First-principles data

CuZn$_2$AlS$_4$ (I-4) / HSE06 / calculated direct band gap 2.98 eV / mass per unit volume 3.76 g cm⁻³ / energy above the convex hull of competing phases 4 meV/atom
Tl$_2$GeF$_6$ (Fm-3m) / HSE06 / calculated direct band gap 6.03 eV / calculated band-gap energy (incl. SOC) 5.83 eV
MgScAlO$_4$ (R3m) / r2SCAN / calculated direct band gap 5.14 eV
K2SO4 (Pnma) / r2SCAN / calculated direct band gap 6.29 eV
Rb$_5$DyO$_4$ (Pbca) / HSE06 (remark: 4f levels left out) / calculated direct band gap 3.14 eV
CuIn$_3$As$_2$Se$_2$ (P-4m2) / HSE06 / calculated direct band gap 0.47 eV
scheelite-type NdAsO$_4$ / HSE06 (remark: 4f levels left out) / calculated direct band gap 6.21 eV
ordered Ge$_{0.5}$Si$_{0.5}$O$_2$ (Cmmm) / HSE06 / calculated direct band gap 5.29 eV / calculated band-gap energy (incl. SOC) 5.29 eV
Zn6VO4(PO4)3 (P1) / HSE06 / calculated direct band gap 5.22 eV
GdOF (R-3m) / HSE06 / calculated direct band gap 6.38 eV / calculated band-gap energy (incl. SOC) 6.29 eV
ordered Cd$_{0.2}$Zn$_{0.8}$S (I-4) / HSE06 / calculated direct band gap 3.09 eV / calculated band-gap energy (incl. SOC) 3.06 eV; vs experiment: Cd0.2Zn0.8S (alloy, F-43m): band gap 3.25 eV (film, 190 nm, optical absorption)
GdTa$_3$O$_9$ (Pnma) / HSE06 / calculated direct band gap 4.32 eV / calculated band-gap energy (incl. SOC) 4.28 eV
ordered CuIn$_{0.5}$Al$_{0.5}$SeS (P1) / HSE06 / calculated direct band gap 1.77 eV / calculated band-gap energy (incl. SOC) 1.76 eV / mass per unit volume 4.71 g cm⁻³ / energy above the convex hull of competing phases 40 meV/atom
SmZn$_3$P$_3$ (P6$_3$/mmc) / HSE06 (remark: 4f levels left out) / calculated direct band gap 1.79 eV
KFeMo2O8 (P-3m1) / r2SCAN+U / calculated direct band gap 2.92 eV
Sr$_6$Ge$_2$O (P2$_1$/c) / HSE06 / calculated direct band gap 0.73 eV
SrGe$_2$P$_2$ (P4$_2$mc) / HSE06 / calculated direct band gap 1.17 eV / calculated band-gap energy (incl. SOC) 1.08 eV
Co$_2$P$_5$O$_{16}$ (P2/c) / HSE06 / calculated direct band gap 0.46 eV / mass per unit volume 2.72 g cm⁻³ / energy above the convex hull of competing phases 89 meV/atom
CaYAlO4 (R3m) / HSE06 / calculated direct band gap 5.36 eV / calculated band-gap energy (incl. SOC) 5.13 eV
Ag3SbO4 (P4122), no spin / HSE06 / calculated direct band gap 1.46 eV / mass per unit volume 7.48 g cm⁻³
Ba$_3$Si$_4$P$_6$ (P2$_1$/m) / r2SCAN / calculated direct band gap 0.69 eV
MgIrO4 (Cmmm) / PBE0 / calculated direct band gap 1.61 eV / mass per unit volume 7.20 g cm⁻³ / energy above the convex hull of competing phases 85 meV/atom
K$_3$SbS$_4$ (I-43m), spin polarisation off / HSEsol / calculated direct band gap 3.54 eV / mass per unit volume 2.69 g cm⁻³
Sr$_2$HfO$_4$ (P4$_2$/ncm) / HSE06 / calculated direct band gap 5.48 eV / calculated band-gap energy (incl. SOC) 5.40 eV / mass per unit volume 6.51 g cm⁻³ / energy above the convex hull of competing phases 8 meV/atom